Q: What does r²SCAN+rVV10 give for NiSeS (space group I4/m, No. 87)?
A: The calculated bandgap is 0.0 eV.

Q: What does r²SCAN+rVV10 give for Ga2Ge3Se (space group I-4m2, No. 119)?
A: The D_calc is 5.19 g/cm3, the E_compound − E_competing phases is 18 meV atom⁻¹ and the crystal binding energy relative to isolated atoms is 3.70 eV/atom.

Q: What does r²SCANh give for Zn3Te2S (space group Cc)?
A: The formation energy from the elements is -0.7 eV/atom.

Task: estimate the r2SCAN result for zircon VGdO4.
Answer: incompressibility 134 GPa
Measurements on VGdO4 (I41/amd) find a bulk modulus of 114.6 GPa (powder, ultrasonic measurements).

Task: estimate the r2SCAN result for the (010) surface plane of Ga6Cu6Zr (space group Immm, No. 71).
Answer: specific surface energy 1.4 J/m2

Q: What does r²SCAN, for one domain at 0 K give for Na2RbPO4 (space group Pna21, No. 33)?
A: The unsigned longitudinal piezoelectric modulus d in the c direction is 6.0 pC/N.

Task: estimate the r2SCAN result for Ta4FeP (space group P4/mcc) (remark: the magnetic order is undecided).
Answer: magnetic moment 0.0 μB/atom

Task: estimate the r²SCAN+rVV10 result for HfRaSe3 (space group P63/mmc, No. 194).
Answer: formation energy from the elements -1.9 eV/atom

Task: estimate the r²SCAN+rVV10 result for PdSr2O3 (space group Immm, No. 71).
Answer: D_calc 6.13 g/cm3, E_compound − E_competing phases -39 meV atom⁻¹ and crystal binding energy relative to isolated atoms 5.14 eV/atom
In the lab, it shows a density of 6.06 g/cm³ (X-ray density, X-ray powder diffraction).

Q: What does r²SCAN+rVV10 give for the (112) surface plane of NbNOF6 (space group P-1, No. 2)?
A: The E_vac − E_VBM is 10.1 eV.

Task: estimate the r²SCAN+rVV10 result for TiP2O7 (space group Fdd2).
Answer: incompressibility 58 GPa
When TiP2O7 (Pa-3) is measured, the bulk modulus is 42 GPa.

Task: estimate the r²SCAN+U+rVV10 result for CoBO3 (space group R-3c, No. 167) (temperature: 300).
Answer: κ_L along c at 300 K (r2SCAN+U, phonon BTE) 71.51 W/m-K

Task: estimate the r²SCAN+rVV10 result for In3Se4 (space group P-3m1, No. 164).
Answer: V/N 29 Å³ per atom

Task: estimate the r²SCAN+rVV10 result for chalcopyrite AlCuS2.
Answer: formation energy from the elements -1.0 eV/atom

Q: What does r²SCAN+rVV10 give for Cd2MgCs2Te4 (space group Pnma, No. 62)?
A: The formation energy from the elements is -1.0 eV/atom.

Task: estimate the HSE06 result for KTaSeS (space group P63mc).
Answer: calculated bandgap 1.2 eV

Q: What does r²SCAN with the gap of HSE06, with independent particles give for ordered Zr0.5Ti0.5O2 (space group Pca21, No. 29)?
A: The film k at 365 nm is 0.00 and the index of refraction of the film at 365 nm is 2.43.

Q: What does r2SCAN give for Sr3SiO5 (space group P4/ncc)?
A: The magnetic moment is 0.0 μB/atom.

Task: estimate the r²SCAN+rVV10 result for the (100) surface of TcTeSe (space group F-43m).
Answer: vacuum work function 4.8 eV

Task: estimate the r2SCAN result for Co3GeSi5 (space group P-3m1, No. 164).
Answer: D_calc 5.61 g/cm3, E_compound − E_competing phases 51 meV atom⁻¹, crystal binding energy relative to isolated atoms 4.91 eV/atom and electronic DOS g(E_F) 0.34 per eV per atom

Q: What does r2SCAN give for Ba2NbO4 (space group P4/mmm)?
A: The D_calc is 6.36 g/cm3, the E_compound − E_competing phases is 8 meV atom⁻¹, the crystal binding energy relative to isolated atoms is 6.14 eV/atom and the electronic DOS g(E_F) is 0.20 per eV per atom.

Q: What does r²SCAN+rVV10 give for Sc2CoNi (space group Fm-3m)?
A: The V/N is 16 Å³ per atom.

Task: estimate the r2SCAN result for the (010) surface of GaSbO4 (space group P21/c).
Answer: specific surface energy 1.3 J/m2

Task: estimate the r2SCAN result for NbKTe2 (space group P63/mmc, No. 194).
Answer: electronic dielectric permittivity ε_el (r2SCAN meta-GGA) 12.65